DFT results

Compound	Symmetry	System	lab value	Method	Remark	Result
strontium pyrotantalate	C2/m, monoclinic	-	Sr2Ta2O7 (Cmcm): band gap = 4.6 eV	HSE12s+SOC	-	calculated minimum direct energy gap 6.597 eV
La2Ni2GeSi	P-6m2	(11-20) surface, 8.1 Å film	-	GGA-PBEsol	-	work function φ 3.72 eV
Zn2BeTe3(100) surface	Imm2, orthorhombic	10.4 Å film	-	HSE12	-	calculated energy gap 2.83 eV
SnMo3S7Te	P3m1, trigonal	vanadium atom occupying a Mo lattice site (site 1 of 3), 1 in 9	-	DFT-LDA	-	density of electronic states g(E) within roughly 0.4 eV on either side of the Fermi level 0.171 states/eV per atom
Al3GaN4	Cc, monoclinic	As atom occupying a N lattice site (site 4 of 4), 1 in 16	-	HSE	doubtful: it includes the strain energy of another functional's geometry	energy of substitution 5.19 eV
TlHg2WF6	Immm, orthorhombic	Cl atom occupying a F lattice site (site 1 of 2), 1 in 18	-	r²SCAN	-	lattice parameter a 5.928 Å; unit-cell parameter b 7.537 Å; length of lattice vector c 10.12 Å; d_avg (doped site to nearest atom) 2.316 Å; change in cell volume per atom 4.019 %
SnIn6Au2	P-3m1, trigonal	-	-	GGA-PBEsol	without LO-TO splitting	ω_max(Γ) 130 1/cm
Sc5SbTe4	I4/m	(100) surface, 9.2 Å film	-	r²SCAN	-	work function φ 3.22 eV
W2NbC3	P-6m2, hexagonal	B atom occupying a C lattice site (next to 6 W), 1 in 12	-	N12	-	density of electronic states g(E) within roughly 0.4 eV on either side of the Fermi level 0.456 states/eV per atom
GaAu2Zr	Fm-3m, cubic	-	-	r²SCAN	-	average vF 7.716 10⁵ m/s
BaOsFeO6	P312	-	-	GGA-PBEsol	doubtful: the run may have ended in a false, metastable or unconverged electronic or spin state	net magnetization 0.00 Bohr magnetons per atom
platinum disulfide	R-3m, rhombohedral	sheet, 2 layers	-	HSE06+D3	-	IP 6.56 eV
CaIr2O6	P-31m	(11-20) surface, 10.5 Å film	-	GGA-PBEsol	-	density of electronic states g(E) within roughly 0.2 eV on either side of the Fermi level 0.547 states/eV per atom; spin polarization near EF 27.51 %; largest on-site spin moment 0.590 μB
ScGe3(001) surface	Cmcm, orthorhombic	5.7 Å film	-	r²SCAN+SOC	doubtful: it includes the strain energy of another functional's geometry	γ_surf 1.14 J/m²
Au2LaCa2	P4/mbm, tetragonal	-	-	HISS	-	calculated energy gap 0.00 eV
HfPd2Cu	Pmmn	(100) surface, 4.5 Å film	-	HSE	-	calculated energy gap 0.00 eV